{"formula": "B3AsP2", "sg": "P3m1, trigonal", "xc": "r2SCAN meta-GGA", "formation energy [eV per atom]": -0.32}
{"formula": "KSc4Zr4Nb2C9F2", "sg": "R3m, rhombohedral", "xc": "r²SCAN+rVV10", "volume [Å³ per atom]": 12.9}
{"formula": "pyrochlore-type La2Zr2O7", "case": "interstitial copper", "xc": "the study of a defect (r²SCAN, against HSE06's band edges)", "defect's formation energy in mid-gap, under the growth that favours it [eV]": 2.23, "mid-gap cost of interstitial Cu from its element [eV]": 2.23}
{"formula": "Mg", "sg": "P-6m2", "xc": "r²SCAN+rVV10", "formation energy [eV per atom]": 0.07}
{"formula": "La2IrI2", "sg": "R-3m", "xc": "r2SCAN meta-GGA", "volume [Å³ per atom]": 36.0}
{"formula": "HoMoO4Cl", "sg": "C2/m", "case": "(001) surface", "xc": "r2SCAN meta-GGA", "surface energy [J/m²]": 0.34}
{"formula": "hafnium tin carbide (Hf2Sn2C)", "sg": "P-3m1, trigonal", "xc": "r2SCAN meta-GGA", "formation energy [eV per atom]": -0.46}
{"formula": "palladium lead germanide (PdPbGe)", "sg": "P2_13, cubic", "xc": "r2SCAN meta-GGA", "magnetic moment [μB per atom]": 0.00}
{"formula": "molybdenum germanide (Mo3Ge)", "sg": "P4/nmm, tetragonal", "experiment": "Mo3Ge (Pm-3n): formation enthalpy = -21 kJ/mol", "xc": "r2SCAN meta-GGA", "formation energy [eV per atom]": -0.03}
{"formula": "lithium nickel oxide (Li2Ni4O5)", "sg": "P6_3mc, hexagonal", "xc": "r²SCAN+U+rVV10", "bulk modulus [GPa]": 139}
{"formula": "RbMoO(PO4)Cl", "sg": "P4/nmm", "xc": "r²SCAN+U", "formation energy [eV per atom]": -2.26}
{"formula": "Ba2PdHO2 (001)", "sg": "Immm, orthorhombic", "xc": "r²SCAN+rVV10", "work function [eV]": 1.31}
{"formula": "Ag", "sg": "P-31m, trigonal", "xc": "r²SCAN+rVV10", "magnetic moment [μB per atom]": 0.00}
{"formula": "BaNiO2", "sg": "I-42d", "xc": "r²SCAN+U", "calculated band gap [eV]": 2.55}
{"formula": "BaIr2Ge2", "sg": "I4/mmm", "xc": "r²SCAN+rVV10", "shear modulus [GPa]": 54, "Young's modulus [GPa]": 134}
{"formula": "SrSn2As2", "sg": "R-3m", "experiment": "volume = 27.27 Å³/atom (diffraction)", "xc": "r2SCAN meta-GGA", "volume [Å³ per atom]": 28.0}
{"formula": "NiZn2", "sg": "Pnma", "xc": "r2SCAN meta-GGA", "bulk modulus [GPa]": 143}
{"formula": "magnesium platinum selenide (Mg27PtSe26)", "sg": "F-43m, cubic", "xc": "HSEsol", "calculated band gap [eV]": 3.62}
{"formula": "Co-Al compound Co7Al3", "sg": "C2/m, monoclinic", "xc": "r2SCAN meta-GGA", "root-mean-square Fermi velocity [10⁵ m/s]": 5.06, "plasma frequency along a [eV]": 5.22, "plasma frequency along b [eV]": 5.92, "plasma frequency along c [eV]": 5.12}
{"formula": "SrTa2Se4", "sg": "Pbcm", "xc": "HSE06 hybrid DFT", "calculated least direct gap [eV]": 1.10, "calculated band gap with spin-orbit coupling [eV]": 0.86}
{"formula": "Hg3O2F2", "sg": "P4_2/mbc, tetragonal", "xc": "r2SCAN meta-GGA", "formation energy [eV per atom]": -0.83}
{"formula": "magnesium zinc oxide (MgZnO2)", "sg": "R-3m, rhombohedral", "xc": "r2SCAN meta-GGA", "electronic permittivity by r2SCAN": 3.69}
{"formula": "NbGe2", "sg": "P6222", "xc": "r²SCAN+rVV10", "mean surface energy of the equilibrium shape [J/m²]": 1.78, "share of the equilibrium shape on its main form of face [%]": 48, "flatness of the equilibrium shape": 1, "elongation of the equilibrium shape": 1.1, "sphericity of the equilibrium shape": 0.96, "formation energy of a 5 nm particle [eV per atom]": -0.147}
{"formula": "Y5Si3C (0001)", "sg": "P6_3/mcm, hexagonal", "xc": "r2SCAN meta-GGA", "surface energy [J/m²]": 1.07}